First-principles data

When ordered Ge$_{1.5}$Si$_{0.5}$C in Cm, No. 8 (at a pressure of 2.5 GPa) is calculated with GFN1-xTB (tight binding), the volume is 15.6 Å³ per atom.
We ran GAM on Ca2CuF8 in C2/m (remark: doubtful: it includes the strain energy of another functional's geometry) and found that its E$_{f}$ is -2.54 eV atom⁻¹.
We ran LDA on BiTl2FeO6 in R3 (remark: not the ground state; doubtful: it includes the strain energy of another functional's geometry) and found that its E$_{f}$ is -1.11 eV atom⁻¹.
When CaSnO3 in R-3 (-1.5% biaxial strain in the (0001) plane) is calculated with r²SCAN, the electron effective mass m* is 0.39 mₑ.
We ran PET-OMat-S+D3(BJ) (machine-learned potential) on Ag$_{3}$CuAl$_{4}$Te$_{8}$ in P$\bar{4}$, No. 81 and found that its G$_{Hill}$ is 16.37 GPa, its Young's modulus (Voigt–Reuss–Hill average) is 44.32 GPa, its C11 is 65.47 GPa, its C12 is 43.74 GPa, its C13 is 43.97 GPa and its C33 is 60.98 GPa.
We ran r2SCAN+SOC on BaCuGa$_{2}$ in Cmcm, No. 63 and found that its E$_{f}$ is -0.41 eV atom⁻¹.
We ran rev-vdW-DF2 on C$_{7}$H$_{8}$O$_{2}$Te in P$\bar{1}$, No. 2 and found that its direction-averaged hole mass m$_{h}$ (harmonic mean) is 2.214 mₑ.
In experiments on Cu3SbS4 (I-42m), the volume is 19.55 Å³/atom (diffraction). We ran MACE-MPA-0 (machine-learned potential) on Cu$_{3}$SbS$_{4}$ in P$\bar{4}$3m, No. 215 and found that its volume is 19.9 Å³ per atom.